When NiFe [No. 187] (+3% shear strain between [1-100] and [0001]) is calculated with PET-OMat-S (machine-learned potential), the energy relative to the unstrained cell is 2.072 meV/atom and the shear stress is 1.956 GPa. When MgZn2O3 [Cmc21] (+2% biaxial strain in the (010) plane, other dimensions held) is calculated with GGA-PBE, the mean distance to the nearest neighbour is 2.019 Å, the shortest distance from O to its first shell of neighbours is 2.009 Å and the longest distance from O to its first shell of neighbours is 2.044 Å. When Cs$_{2}$HgO$_{2}$ [No. 139] is calculated with GGA-PBEsol (remark: doubtful: it includes the strain energy of another functional's geometry), the formation energy is -1.06 eV/atom. We ran r²SCAN on hexagonal YAlO$_{3}$ (at 4 GPa) and found that its volume is 11.5 Å³/atom. As measured, YAlO3 (P63/mmc) at ambient pressure has a volume of 12.34 Å³/atom (diffraction). We ran GGA-PBEsol on ZrPdGe$_{2}$Si$_{2}$ [No. 5] and found that its mean distance from the Pd site to its 10 nearest neighbours is 2.801 Å. When In$_{5}$BP$_{6}$ [No. 8] is calculated with LDA, the hole mass (harmonic mean over directions) is 0.171 m_e. When HfMoN$_{2}$ [No. 174] (+2% uniaxial strain along [0001]) is calculated with MACE-MPA-0 (machine-learned potential), the volume is 12.0 Å³/atom. When AuSe$_{2}$ [No. 58] is calculated with GGA-PBE, the volume is 27.2 Å³/atom. When CdScInO$_{4}$ [No. 160] (-1.5% uniaxial strain along [0001]) is calculated with GGA-PBE, the volume is 14.1 Å³/atom. When SnPb$_{3}$S$_{4}$ [No. 65] (at 6 GPa) is calculated with LDA, the lowest optical phonon at the zone centre (negative if imaginary) is 43.56 cm⁻¹. We ran GGA-PBEsol on antifluorite Li$_{2}$Se and found that its volume is 17.5 Å³/atom. When it is measured, the volume is 18.05 Å³/atom (diffraction). We ran LDA on Mg$_{2}$ZnO$_{3}$ [No. 164] (+2.4% biaxial strain in the (0001) plane, other dimensions held) and found that its hole mass (harmonic mean over directions) is 1.097 m_e, its energy relative to the unstrained cell is 13.59 meV/atom and its mean in-plane stress, positive in tension is 9.812 GPa. We ran GGA-PBEsol on NaFeO$_{2}$ [No. 12] and found that its lattice constant a is 5.337 Å, its lattice constant b is 2.945 Å, its lattice constant c is 5.589 Å, its density is 4.432 g/cm³, its mean distance to the nearest neighbour is 2.086 Å and its β of the conventional cell is 109.0 °. Experiment gives NaFeO2 (phase not stated) a density of 4.05 g/cm³. When GeSiO$_{4}$ [No. 65] is calculated with GW (G0W0@PBEsol), the calculated band gap is 5.08 eV. When La$_{3}$Tl [No. 221] (-2.4% biaxial strain in the (001) plane) is calculated with rev-vdW-DF2, the density of states within about 0.2 eV of the Fermi level is 1.250 states/eV per atom and the mean Fermi velocity is 2.936 10⁵ m/s. We ran r2SCAN+D3(BJ) on Sc2TaVO8 [I-4] and found that its hole mass (harmonic mean over directions) is 2.196 m_e. We ran RPBE on Rh2O3(II)-type In$_{2}$O$_{3}$ (remark: doubtful: it includes the strain energy of another functional's geometry) and found that its formation energy is -1.34 eV/atom. When In2O3 (Ia-3) is measured, the formation enthalpy is -925.8 kJ/mol (298 K, Kubaschewski thermochemical tables). We ran PBE+D3(BJ) on AgAsBr$_{4}$ [No. 12] (remark: doubtful) and found that its hole mass (harmonic mean over directions) is 1.591 m_e. We ran GGA-PBEsol on AlPO$_{4}$ [No. 82] (+1.2% uniaxial strain along [110]) and found that its lattice constant c is 7.398 Å, its density is 2.116 g/cm³, its mean distance to the nearest neighbour is 1.568 Å, its shortest distance from O to its first shell of neighbours is 1.533 Å, its longest distance from O to its first shell of neighbours is 1.533 Å and its mean transverse strain is -0.012 %. Experimentally, unstrained AlPO4 (berlinite, P3121) has a density of 2.64 g/cm³ (natural crystal). We ran PBE+U on Ba$_{2}$Tb$_{2}$Cr$_{4}$O$_{11}$ [No. 65] and found that its formation energy is -2.89 eV/atom. We ran GGA-PBE on MgZnO$_{2}$ [No. 166] (+4.5% uniaxial strain along [0001], other dimensions held) and found that its energy relative to the unstrained cell is 17.57 meV/atom and its uniaxial stress, positive in tension is 12.77 GPa. When Li$_{4}$AgCl$_{5}$ [No. 166] (+1% uniaxial strain along [11-20]) is calculated with GGA-PBE, the lattice constant c is 45.96 Å, the density is 2.855 g/cm³, the mean distance to the nearest neighbour is 2.596 Å, the shortest distance from Li to its first shell of neighbours is 2.571 Å, the longest distance from Li to its first shell of neighbours is 2.607 Å and the mean transverse strain is -0.268 %. We ran GGA-PBE on MnZnOS [No. 156] and found that its shear modulus (Hill average) is 27.16 GPa, its Young's modulus (Hill average) is 73.56 GPa, its elastic constant C11 is 131.5 GPa, its elastic constant C12 is 69.13 GPa, its elastic constant C13 is 55.85 GPa and its elastic constant C33 is 131.8 GPa. When Si2GeN4 [P21/m] is calculated with PET-OMAD-S+D3(BJ) (machine-learned potential), the lowest optical phonon at the zone centre (negative if imaginary) is 132.5 cm⁻¹. When chalcopyrite MgSiN$_{2}$ [No. 122] (+2% uniaxial strain along [110]) is calculated with PET-OMAD-S+D3(BJ) (machine-learned potential), the lowest optical phonon at the zone centre (negative if imaginary) is 279.6 cm⁻¹. When Ho$_{7}$Cr$_{4}$Sn$_{13}$ [No. 6] is calculated with GGA-PBE, the formation energy is -0.30 eV/atom. When Sb [No. 141] is calculated with GGA-PBEsol, the density is 7.162 g/cm³, the mean distance to the nearest neighbour is 3.083 Å, the lattice constant a is 5.957 Å, the lattice constant c is 3.182 Å and the mean distance from the Sb site to its 6 nearest neighbours is 3.116 Å. Experiment gives Sb (R-3m) a density of 6.69 g/cm³ (300 K). We ran LDA on ZrSn$_{3}$S$_{8}$ [No. 166] and found that its calculated smallest direct gap is 0.486 eV. We ran r²SCAN on La$_{2}$FeAlO$_{6}$ [No. 123] (at 20 GPa) (remark: doubtful) and found that its net magnetic moment is 0.23 μB/atom. When Ni$_{2}$CoInBi [No. 156] is calculated with WC, the net magnetic moment is 0.36 μB/atom. When Ni6BSi2 [P-62m] (+0.5% biaxial strain in the (0001) plane) is calculated with rSCAN, the calculated band gap is 0.00 eV. We ran rev-vdW-DF2 on hexagonal BN (+2% uniaxial strain along [11-20]) and found that its mean electron effective mass is 0.53 m_e.